First-principles data

ZrVZn (#129), pressurized to 2.5 GPa
functional: r2SCAN
a: 3.071 Å
lattice parameter c: 10.46 Å
theoretical density: 6.988 g/cm^3
⟨d_NN⟩: 2.652 Å
avg. NN distance at the Zn site (12 neighbors): 2.873 Å

Hf₄AuN₂S (#187)
functional: r2SCAN
a: 3.288 Å
lattice parameter c: 12.86 Å
theoretical density: 13.38 g/cm^3
⟨d_NN⟩: 2.379 Å

MnO₂ (#58), pressurized to 4.5 GPa
functional: r2SCAN
a: 4.295 Å
unit cell dimension b: 4.435 Å
lattice parameter c: 2.847 Å
theoretical density: 5.325 g/cm^3
⟨d_NN⟩: 1.869 Å
avg. NN distance at the Mn site (6 neighbors): 1.874 Å
experiment: MnO2 (pyrolusite, P42/mnm) at ambient pressure: density 5 g/cm³ (specific gravity)

chalcopyrite CuGaSe₂
functional: r2SCAN
a: 5.608 Å
lattice parameter c: 11.10 Å
theoretical density: 5.542 g/cm^3
⟨d_NN⟩: 2.414 Å
experiment: a = 5.618 Å, density 5.56 g/cm³ (chalcopyrite)

ordered Hf₀.₅Zr₀.₅O₂ (#31), -3% strain applied along the [100] axis
functional: r2SCAN
a: 3.233 Å
unit cell dimension b: 5.601 Å
lattice parameter c: 6.535 Å
theoretical density: 9.365 g/cm^3
⟨d_NN⟩: 2.146 Å
minimum distance from Hf to its nearest neighbors: 2.106 Å

NaAlS₂ (#160)
functional: r2SCAN
a: 3.536 Å
lattice parameter c: 19.93 Å
theoretical density: 2.634 g/cm^3
⟨d_NN⟩: 2.537 Å

La3AuGa2 (P4/mmm)
functional: r2SCAN
a: 3.700 Å
lattice parameter c: 11.78 Å
theoretical density: 7.758 g/cm^3
⟨d_NN⟩: 3.259 Å
minimum distance from Ga to its nearest neighbors: 3.247 Å
longest Ga bond length in the first coordination shell: 3.296 Å

TaNb₄Mo (#65), -2% strain applied along the [100] axis
functional: r2SCAN
a: 3.200 Å
unit cell dimension b: 14.07 Å
lattice parameter c: 4.653 Å
theoretical density: 10.28 g/cm^3
⟨d_NN⟩: 2.795 Å
minimum distance from Nb to its nearest neighbors: 2.769 Å

MnP-type NiSi (Pnma), -1% uniaxial strain along [001]
functional: r2SCAN
a: 5.119 Å
unit cell dimension b: 3.366 Å
lattice parameter c: 5.503 Å
theoretical density: 6.080 g/cm^3
⟨d_NN⟩: 2.262 Å
minimum distance from Ni to its nearest neighbors: 2.262 Å
experiment: NiSi (Pnma): a = 5.175, b = 3.332, c = 5.609 Å (diffraction, on the paper's own axes); unstrained NiSi (Pnma): density 5.92 g/cm³

H₆O₂ICl (#160), (0001) in-plane biaxial strain of -3%
functional: HSE06+D3
a: 4.808 Å
theoretical density: 2.320 g/cm^3
⟨d_NN⟩: 1.229 Å
minimum distance from I to its nearest neighbors: 2.262 Å
longest I bond length in the first coordination shell: 2.262 Å
strain perpendicular to the (0001) plane: 5.335 %

ordered Ba₂Si₀.₅Ge₀.₅O₄ (#31), pressurized to 8 GPa
functional: HSE06
a: 5.679 Å
unit cell dimension b: 7.399 Å
lattice parameter c: 10.04 Å
theoretical density: 6.124 g/cm^3
⟨d_NN⟩: 1.938 Å
minimum distance from Ge to its nearest neighbors: 1.729 Å

ferruccite (NaBF₄) (#63), pressurized to 1.5 GPa
functional: HSE06
a: 6.755 Å
unit cell dimension b: 6.118 Å
lattice parameter c: 6.760 Å
theoretical density: 2.610 g/cm^3
⟨d_NN⟩: 1.543 Å
minimum distance from F to its nearest neighbors: 1.394 Å
experiment: NaBF4 (Cmcm): a = 6.842, b = 6.272, c = 6.795 Å (293 K, synchrotron powder XRD, on the paper's own axes); NaBF4 (orthorhombic, Cmcm) at ambient pressure: density 2.47 g/cm³ (293 K)

Mg₅Zn (#187)
functional: r2SCAN
a: 3.151 Å
lattice parameter c: 14.71 Å
theoretical density: 2.453 g/cm^3
⟨d_NN⟩: 2.993 Å

RhSbO4 (Cmmm)
functional: PBEsol
a: 6.430 Å
unit cell dimension b: 6.540 Å
lattice parameter c: 3.181 Å
theoretical density: 7.166 g/cm^3
⟨d_NN⟩: 1.994 Å

BaGa₂B₂O₇ (#155)
functional: r2SCAN
a: 5.033 Å
lattice parameter c: 25.67 Å
theoretical density: 3.629 g/cm^3
⟨d_NN⟩: 1.577 Å
average nearest-neighbor distance around Ga (CN = 4): 1.827 Å

Nb₅VMo₂ (#5)
functional: r2SCAN
a: 5.540 Å
unit cell dimension b: 9.209 Å
lattice parameter c: 5.593 Å
theoretical density: 8.738 g/cm^3
⟨d_NN⟩: 2.730 Å
lattice angle β of the conventional cell: 109.6 °

InGa₄N₂As₃ (#160), pressurized to 6 GPa
functional: r2SCAN
a: 3.655 Å
lattice parameter c: 46.12 Å
theoretical density: 6.036 g/cm^3
⟨d_NN⟩: 2.183 Å
minimum distance from As to its nearest neighbors: 2.312 Å
longest As bond length in the first coordination shell: 2.504 Å

CuSn₄ (#68)
functional: PBEsol
a: 6.290 Å
unit cell dimension b: 11.82 Å
lattice parameter c: 6.280 Å
theoretical density: 7.661 g/cm^3
⟨d_NN⟩: 2.754 Å
minimum distance from Cu to its nearest neighbors: 2.754 Å

Ga₂AlB₃N₂P₄ (#8), (001) in-plane biaxial strain of +1.5%
functional: HSE06
a: 17.67 Å
unit cell dimension b: 3.345 Å
lattice parameter c: 5.770 Å
theoretical density: 3.634 g/cm^3
⟨d_NN⟩: 1.878 Å
minimum distance from Al to its nearest neighbors: 2.214 Å

ordered GeS₀.₅Te₀.₅ (#160), pressurized to 6 GPa
functional: r²SCAN+rVV10
a: 3.898 Å
lattice parameter c: 19.26 Å
theoretical density: 5.992 g/cm^3
⟨d_NN⟩: 2.652 Å
minimum distance from Te to its nearest neighbors: 2.755 Å
longest Te bond length in the first coordination shell: 2.755 Å

ordered Sn₀.₄Ge₀.₂Si₀.₄ (#166), (0001) in-plane biaxial strain of +0.8%
functional: r2SCAN
a: 4.215 Å
lattice parameter c: 51.75 Å
theoretical density: 4.582 g/cm^3
⟨d_NN⟩: 2.506 Å
minimum distance from Sn to its nearest neighbors: 2.593 Å
longest Sn bond length in the first coordination shell: 2.831 Å

LiInO₂ (#166)
functional: HSE06
a: 3.175 Å
lattice parameter c: 14.97 Å
theoretical density: 5.860 g/cm^3
⟨d_NN⟩: 2.201 Å

Sc₃GeSe₂ (#71), -1.5% strain applied along the [100] axis
functional: r2SCAN
a: 3.819 Å
unit cell dimension b: 5.472 Å
lattice parameter c: 11.77 Å
theoretical density: 4.934 g/cm^3
⟨d_NN⟩: 2.700 Å
minimum distance from Se to its nearest neighbors: 2.739 Å

Zr₂TaN₃ (#12)
functional: r2SCAN
a: 5.536 Å
lattice parameter c: 3.196 Å
theoretical density: 9.742 g/cm^3
⟨d_NN⟩: 2.239 Å
average nearest-neighbor distance around Zr (CN = 6): 2.269 Å